1. RuIrCu2Al8 (#21): r²SCAN DOS within ~0.4 eV of EF 0.356 states/eV per atom
2. Sr4GaSi3 (#25), Al-for-Si substitution (site 1 of 3), 1 of 12 replaced: r²SCAN DOS within ~0.4 eV of EF 0.343 states/eV per atom
3. TaIrCu4 (#216), Ag-for-Cu substitution, 1 of 16 replaced: r²SCAN DOS within ~0.4 eV of EF 0.326 states/eV per atom
4. Ta4Ir (#87): GGA-PBEsol DOS within ~0.4 eV of EF 0.643 states/eV per atom
5. ordered Hf4.5Ti0.5In (#123): r²SCAN+SOC DOS within ~0.4 eV of EF 0.999 states/eV per atom
6. NbAlC (#129): r²SCAN+D3(BJ)-ATM DOS within ~0.4 eV of EF 0.445 states/eV per atom
7. Ta4V3Rh (#123), Mo-for-vanadium substitution (site 3 of 3), 1 of 12 replaced: r²SCAN+rVV10 DOS within ~0.4 eV of EF 1.005 states/eV per atom
8. rocksalt chromium nitride: r²SCAN+rVV10 (remark: not the ground state) DOS within ~0.4 eV of EF 0.500 states/eV per atom, spin polarisation near the Fermi level 84.32 %, maximum site-projected spin moment 2.603 μ_B; vs experimental value: ordered moment = 2.4 μB (for Cr, in the orthorhombic phase below the Néel point, by neutron diffraction)
9. Pt6PdAl (P4/mmm), neutral Pt-on-Al antisite, 32-atom cell: HSE DOS within ~0.4 eV of EF 0.773 states/eV per atom
10. tetragonal pentamolybdenum trisilicide (#140): r²SCAN DOS within ~0.4 eV of EF 0.609 states/eV per atom
11. AuZnGe (#216), Mg-for-Zn substitution, 1 of 8 replaced: r²SCAN DOS within ~0.4 eV of EF 0.270 states/eV per atom
12. ZrTaV2Ge2 (#99), Hf-for-Zr substitution, 1 of 4 replaced: rVV10 DOS within ~0.4 eV of EF 0.503 states/eV per atom
13. TaNb4Ge3 (#15), neutral antisite Nb on the Ta sublattice, simulation box of 32 atoms: MS1 DOS within ~0.4 eV of EF 0.533 states/eV per atom
14. Nb3Ru (Pm-3n), neutral C interstitial, 32-atom cell: HSE DOS within ~0.4 eV of EF 0.516 states/eV per atom
15. Sr2Pt3Ga4Sn (#115), neutral vacant Pt site (5-fold site), simulation box of 30 atoms: SOGGA DOS within ~0.4 eV of EF 0.461 states/eV per atom
16. Ta2NiAl3 (R-3m), Pb substituting for Al, 1 in 12: optPBE-vdW DOS within ~0.4 eV of EF 0.513 states/eV per atom
17. Hf3Ti2In3 (#193), neutral vacant In site, simulation box of 32 atoms: GGA-PBEsol DOS within ~0.4 eV of EF 1.110 states/eV per atom
18. Mg2VO4 (Fd-3m): LDA+U DOS within ~0.4 eV of EF 0.345 states/eV per atom, spin polarisation near the Fermi level 100 %, maximum site-projected spin moment 1.127 μ_B
19. Zr3PtNi2Zn3 (#157), neutral antisite Zn on the Ni sublattice, simulation box of 27 atoms: GGA-PBEsol DOS within ~0.4 eV of EF 0.701 states/eV per atom
20. CoSn2 (I4/mcm), Rh substituting for Co, 1 in 8: HSEsol DOS within ~0.4 eV of EF 0.305 states/eV per atom
21. La2Ni3P4 (#115), Mn-for-Ni substitution (site 3 of 3), 1 of 12 replaced: AM05 DOS within ~0.4 eV of EF 0.448 states/eV per atom, spin polarisation near the Fermi level -8.78 %, total magnetization of the cell 3.318 μ_B, maximum site-projected spin moment 2.964 μ_B
22. Co2PdAl3 (P4/mmm), neutral Pd vacancy, 24-atom cell: rVV10 DOS within ~0.4 eV of EF 0.467 states/eV per atom
23. Si3C2Ge (Pmn21): r²SCAN DOS within ~0.4 eV of EF 0.110 states/eV per atom
24. Ti4MoC4N (R-3m), S substituting for N, 1 in 4: BLYP DOS within ~0.4 eV of EF 0.397 states/eV per atom
25. ZrTiV3Ir (#160): AM05 DOS within ~0.4 eV of EF 0.833 states/eV per atom
26. BiTeS2O (#129), neutral antisite Te on the Bi sublattice, simulation box of 40 atoms: HSE DOS within ~0.4 eV of EF 0.143 states/eV per atom
27. Fe2Pt4Ni3 (#12), neutral antisite Fe on the Ni sublattice (next to 4 Fe and 8 Pt), simulation box of 36 atoms: r²SCAN+rVV10 DOS within ~0.4 eV of EF 0.741 states/eV per atom, spin polarisation near the Fermi level -60.06 %, total magnetization of the cell 43.54 μ_B, maximum site-projected spin moment 3.380 μ_B
28. LuAg5 (#12): SOGGA DOS within ~0.4 eV of EF 0.378 states/eV per atom
29. La9ScSn2 (#123), neutral La self-interstitial, simulation box of 24 atoms: r²SCAN DOS within ~0.4 eV of EF 1.155 states/eV per atom
30. Ni2AgIn (#187), Hg-for-Ag substitution (site 2 of 3), 1 of 9 replaced: HSE DOS within ~0.4 eV of EF 0.469 states/eV per atom
31. Ba2HfMoO6 (#225), K-for-Ba substitution, 1 of 8 replaced: r²SCAN DOS within ~0.4 eV of EF 0.281 states/eV per atom, spin polarisation near the Fermi level 97.69 %, total magnetization of the cell 7 μ_B, maximum site-projected spin moment 1.077 μ_B
32. Mg3Au2Ag2 (#12): LDA DOS within ~0.4 eV of EF 0.272 states/eV per atom